orthorhombic CsHg2GaSe4 in I222 by DFT (LDA) => computed E_g 1.22 eV
monoclinic ScVO4 in P2/c by DFT-PBEsol => electron effective mass 3.00 mₑ
orthorhombic VMnIrNi in Pmmm, -1% uniaxial strain along [100] by MACE-MPA-0 (machine-learned potential) => E(ε) − E(0) 0.801 meV per atom, uniaxial stress σ (positive in tension) -1.942 GPa
Ca4N2ClI in R-3m by DFT-r2SCAN => lattice parameter a 3.739 Å, c-axis lattice parameter 41.52 Å, mass per unit volume 3.475 g/cm^3, mean NN distance 2.636 Å
hexagonal Pt3Au in P-6m2 by DFT-HSE06 => electronic density of states near the Fermi level (within about 0.2 eV) 0.820 states/eV per atom, average band velocity magnitude at E_F 5.462 10⁵ m/s
TaNb2C2 in R-3m by BEEF-vdW => volume per atom 13.0 Å^3/atom
Heusler TiCu2Al by PET-OMat-S (machine-learned potential) => volume per atom 13.6 Å^3/atom; vs experiment: volume = 13.66 Å³/atom (diffraction)
monoclinic ordered SrTe0.6S0.2Se0.2 in Cm by DFT-PBEsol => longitudinal sound speed in the polycrystalline material 3.932 km s⁻¹, aggregate shear-wave velocity V_S 2.299 km s⁻¹, θ_D from elastic constants 237.2 K
PbO in Pnma, at 3 GPa by r2SCAN+rVV10 => computed direct band gap 2.072 eV; vs experiment: PbO (P4/nmm) at ambient pressure: smallest direct gap = 2.84 eV (300 K, optical absorption)
Cs2Rb2OIBr in I4mm by DFT-HSE06 => volume per atom 42.3 Å^3/atom
HgRh2O4 in Fd-3m by PET-MAD-S 1.6 (machine-learned potential) => longitudinal sound speed in the polycrystalline material 4.873 km s⁻¹, aggregate shear-wave velocity V_S 1.948 km s⁻¹, θ_D from elastic constants 283.2 K
orthorhombic ordered Mg0.2Cd0.4Zn0.4O in Imm2 by DFT-PBEsol => lowest optical phonon frequency at Γ (imaginary shown as negative) 48.89 cm⁻¹